Computed values

According to PBE, AuIrTh in I4/mmm has a computed energy band gap of 0.00 eV.

According to HSE06, lithium metatitanate (Li2TiO3) in Imm2 has a computed energy band gap of 4.28 eV.

According to HSE06+D3, Sc3AsSe2I2 in Immm has a computed energy band gap of 0.92 eV.

At the r2SCAN level, Li2NaSb in F-43m shows a computed energy band gap of 1.12 eV.

According to r2SCAN+rVV10, MgGaF3 in R3m has a computed energy band gap of 3.97 eV.

At the r2SCAN level, C6KPtSb2 in P3m1 shows a computed energy band gap of 0.00 eV.

At the HSE06 level, Ni2RbSe3 in R-3m shows a computed energy band gap of 1.03 eV.

According to HSE06, LuO6Ra2Sb in Fm-3m has a computed energy band gap of 5.12 eV.

According to HSE06, Ca2NI in R-3m has a computed energy band gap of 3.34 eV.

At the GW (G₀W₀@r2SCAN) level, Na2O20PSi2Sr2Ti4V in P1 shows a computed energy band gap of 5.05 eV.

At the HSE06 level, GeTe in R-3m shows a computed energy band gap of 0.08 eV. In the lab, GeTe (R3m) shows an optical gap of 0.5 eV.

According to HSE06, CuRbS in Cmcm has a computed energy band gap of 2.83 eV.

According to PBE0, Ba3O9SrTa2 in P63/m has a computed energy band gap of 6.58 eV.

According to HSE06, K3NbS4 in I-43m has a computed energy band gap of 3.10 eV.

According to HSE06, BeCd2O3 in Cmc21 has a computed energy band gap of 2.20 eV.

According to DD-r2SCANH with spin-orbit coupling, t-lanthanum vanadate has a computed energy band gap of 5.67 eV. In experiments on LaVO4 (monoclinic monazite, P21/c), the band gap is 3.4 eV (powder, 300 K, diffuse reflectance).